Computed values

| formula | space group | system | theory | remark | result | experimental value |
|---|---|---|---|---|---|---|
| rhombohedral AgPd3Zn4 | R-3m, No. 166 | - | PET-OMat-S (machine-learned potential) | - | mean atomic volume 15.3 Å^3/atom | - |
| orthorhombic AlBNAs | Pmm2, No. 25 | - | PET-OMat-S (machine-learned potential) | without LO-TO splitting | highest Γ-point phonon frequency 899 cm⁻¹ | - |
| monoclinic K3GaP2 | C2/c, No. 15 | - | DFT-PBE | - | mean atomic volume 37.8 Å^3/atom | - |
| tantalum dioxide | - | 2D form | DFT-PBEsol | - | lowest Γ-point phonon frequency excluding acoustic modes (imaginary reported as negative) 341.6 cm⁻¹ | - |
| orthorhombic nickel germanide | Pnma, No. 62 | - | LAK | - | average DOS within approximately ±0.2 eV of the Fermi level 0.251 states/eV per atom | - |
| hexagonal LuAuGe | P63mc, No. 186 | +1.5% uniaxial strain along [11-20], other dimensions held | AM05 | - | strain energy 2.816 meV atom⁻¹; applied uniaxial stress (σ > 0 for tension) 2.875 GPa | - |
| FeCoAl2As2 | R-3m | -2% biaxial strain in the (11-20) plane | DFT-PBE | - | net spin moment 0.05 μB/atom | - |
| orthorhombic iron disulfide | - | -2% biaxial strain in the (001) plane | DFT-PBE | without LO-TO splitting | highest Γ-point phonon frequency 480 cm⁻¹ | unstrained FeS2 (Pnnm): highest zone-centre phonon 455 cm⁻¹ (Raman scattering) |
| Ag | Fm-3m | +3.6% uniaxial strain along [110], other dimensions held | SCC-DFTB (tight binding) | - | strain energy 10.29 meV atom⁻¹; applied uniaxial stress (σ > 0 for tension) 4.610 GPa | - |
| cubic ordered Ge0.5Sn0.5O2 | F-43m, No. 216 | - | DFT-r2SCAN | doubtful | hole conductivity effective mass (directional harmonic mean) 2.623 m0 | - |
| tetragonal CaZn2Si2 | P4/nmm, No. 129 | - | PET-OMAD-S (machine-learned potential) | - | lowest Γ-point phonon frequency excluding acoustic modes (imaginary reported as negative) -55.76 cm⁻¹ | - |
| MgZn5O6 | P31m | -1% biaxial strain in the (10-10) plane | DFT-PBEsol | - | strain energy 1.404 meV atom⁻¹; mean in-plane normal stress in the tension-positive convention -1.738 GPa | - |
| tetragonal Sn2HfZrO6 | P4/mmm, No. 123 | - | DFT (LDA) | - | ΔEf -2.85 eV atom⁻¹ | - |
| VReS4 | - | sheet | PW91 | - | ionization potential 5.61 eV | - |
| cubic RhCu | Pm-3m, No. 221 | at 12 GPa | PW91 | - | average DOS within approximately ±0.2 eV of the Fermi level 2.001 states/eV per atom; mean Fermi speed 2.683 10⁵ m/s | - |
| hexagonal Ti3Co3GeSi2 | P-62m, No. 189 | +1.6% biaxial strain in the (0001) plane | MACE-MPA-0 (machine-learned potential) | - | strain energy 3.328 meV atom⁻¹; mean in-plane normal stress in the tension-positive convention 2.381 GPa | - |
| tetragonal SrCdO2 | P4/mmm, No. 123 | on the lattice of SrCaO2 | DFT (LDA) | - | computed energy band gap 0.00 eV | - |
| monoclinic Au2BiS3 | P21/c, No. 14 | - | DFT-PBEsol | - | Au-site bond distance averaged over the first neighbor shell 2.417 Å | - |
| orthorhombic MoVN2 | Pmm2, No. 25 | - | SevenNet-l3i5 (machine-learned potential) | - | mean atomic volume 9.5 Å^3/atom | - |
| CaPd5 | P6/mmm | - | PET-OMat-S (machine-learned potential) | - | mean atomic volume 18.4 Å^3/atom | volume 16.15 Å³/atom (diffraction) |
| trigonal Tl2MoO6 | P-31m, No. 162 | - | DFT-r2SCAN | - | computed lowest direct bandgap 1.524 eV | - |
| hexagonal LaTiAl4 | P6/mmm, No. 191 | +4.5% uniaxial strain along [11-20], other dimensions held | PW91 | - | average DOS within approximately ±0.2 eV of the Fermi level 0.695 states/eV per atom | - |
| rhombohedral Zr4NbN5 | R-3m, No. 166 | - | MACE-MPA-0 (machine-learned potential) | - | Hill shear modulus 114.6 GPa; VRH Young's modulus 299.6 GPa; stiffness matrix element C11 401.6 GPa; stiffness matrix element C12 172.0 GPa; stiffness matrix element C13 201.3 GPa; stiffness matrix element C33 385.8 GPa | - |
| tetragonal Sr2ZrNbO6 | P4/mmm, No. 123 | - | SevenNet-l3i5 (machine-learned potential) | - | lowest Γ-point phonon frequency excluding acoustic modes (imaginary reported as negative) -36.35 cm⁻¹ | - |